TPSS gives MoN₂Ti [No. 187] a mean density of states in a window of roughly ±0.2 eV centred on EF of 0.507 states/eV per atom. DFT (PBEsol) gives Cd₂SSe [No. 123] (relaxed from a Pmm2 structure) (remark: doubtful) a mean density of states in a window of roughly ±0.2 eV centred on EF of 0.128 states/eV per atom. DFT (PBE) predicts that Sc2Co2N3Cl3 [P-6m2] (remark: not the ground state) has a mean density of states in a window of roughly ±0.2 eV centred on EF of 0.794 states/eV per atom and an electron spin polarization in an energy window around EF of -36.10 %. r2SCAN+rVV10 predicts that MoS₂Se₂V [No. 187] has a mean density of states in a window of roughly ±0.2 eV centred on EF of 0.273 states/eV per atom, an electron spin polarization in an energy window around EF of -46.06 % and a maximum local spin moment of 0.965 μB. WC gives Al₂CoRu [No. 123] (+3% strain along [001], no Poisson relaxation) a mean density of states in a window of roughly ±0.2 eV centred on EF of 0.545 states/eV per atom and an average Fermi velocity of 4.017 10⁵ m/s. rev-vdW-DF2 predicts that Ge₃Sn [No. 156] (+1.5% [11̄00]/[0001] shear strain) has a mean density of states in a window of roughly ±0.2 eV centred on EF of 0.096 states/eV per atom, an E_strain of 0.496 meV/atom and a τ_shear of 0.390 GPa. revPBE predicts that ScTaVZr [No. 25] has a mean density of states in a window of roughly ±0.2 eV centred on EF of 1.042 states/eV per atom and an average Fermi velocity of 3.172 10⁵ m/s. DFT (r2SCAN) gives titanium nitride (TiN) (+1% uniaxial strain parallel to [111]) a mean density of states in a window of roughly ±0.2 eV centred on EF of 0.416 states/eV per atom and an average Fermi velocity of 7.174 10⁵ m/s. In experiments on Co (cubic close-packed (fcc), nanocrystalline, Fm-3m), the ordered moment is 1.8 μB (film, 21.6 nm, for Co, 300 K, SQUID magnetometry). optB88-vdW gives β-cobalt (-1.5% strain along [110], no Poisson relaxation) a mean density of states in a window of roughly ±0.2 eV centred on EF of 1.133 states/eV per atom, an average Fermi velocity of 3.740 10⁵ m/s, an electron spin polarization in an energy window around EF of -71.82 % and a maximum local spin moment of 1.587 μB. PBE+SOC predicts that CrLiRu₂ [No. 225] has a mean density of states in a window of roughly ±0.2 eV centred on EF of 0.826 states/eV per atom and an average Fermi velocity of 3.370 10⁵ m/s. LAK gives MoNbSi₆Ti [No. 3] ((001) in-plane biaxial strain of +2.25%, no out-of-plane cell relaxation) a mean density of states in a window of roughly ±0.2 eV centred on EF of 0.296 states/eV per atom. DFT (r2SCAN) predicts that Ru₃Ta [No. 221] (+1.5% uniaxial strain parallel to [110]) has a mean density of states in a window of roughly ±0.2 eV centred on EF of 1.071 states/eV per atom and an average Fermi velocity of 4.970 10⁵ m/s.